First-principles data

compound  symmetry  system  method  remark  result  experiment
TaMoGe2Si2  Amm2, No. 38  -  PET-MAD-S 1.6 (machine-learned potential)  without LO-TO splitting  top optical phonon 317 cm-1  -
NiAs-type PdTe  -  biaxial ε_∥ = +1%, (0001) plane  rev-vdW-DF2  -  volume 22.7 Å³/atom  unstrained PdTe (P63/mmc): volume = 21.17 Å³/atom (diffraction)
TiWCN  Amm2, No. 38  -  GGA-PBEsol  -  lowest optical phonon at the zone centre (negative if imaginary) 172.6 cm⁻¹  -
ScClIBr  C2, No. 5  -  rVV10  -  volume 32.5 Å³/atom  -
Ba2SrMgS4  P2/m, No. 10  -  GGA-PBEsol  -  volume 26.7 Å³/atom  -
Ti3RuPd4  P4/mmm, No. 123  -  MACE-MPA-0 (machine-learned potential)  -  lowest optical phonon at the zone centre (negative if imaginary) 62.53 cm⁻¹  -
Ba2ZrMnO6  Fm-3m, No. 225  -  AM05+U+SOC  not the ground state  largest spin moment on one atom 3.089 μB; largest orbital moment on one atom, in size 0.023 μB  -
AgCuCdGeS4  I-4, No. 82  -  HISS+SOC  -  computed band gap 2.00 eV  -
Pt3SO5  R3, No. 146  -  HSE06+D3(BJ)  -  volume 12.5 Å³/atom  -
SrInBi  P3m1  -  r²SCAN  -  volume 35.2 Å³/atom  -
MgGa2Te2Se2  C2, No. 5  -  r²SCAN  -  longitudinal speed of sound in a polycrystal 3.550 km/s; transverse speed of sound in a polycrystal 2.003 km/s; elastic Debye temperature 215.6 K  -
NbGe2  I4/mmm, No. 139  -  HISS  -  lowest optical phonon at the zone centre (negative if imaginary) 162.9 cm⁻¹  -
Ag2ZnCl4  I-4, No. 82  -  SevenNet-0 (machine-learned potential)  -  energy of formation -0.83 eV/atom  -
LiIrBi2O6  R3, No. 146  biaxial ε_∥ = -3.6%, (11-20) plane  GGA-PBEsol  without LO-TO splitting  top optical phonon 648 cm-1  -
ScCu3Ga2O6  P-3m1  on the lattice of ScCu3In2O6  evGW0@r²SCAN  -  computed band gap 1.71 eV  -
SrNiAuGa  R3m, No. 160  -  GGA-PBEsol  -  bulk modulus 64 GPa  -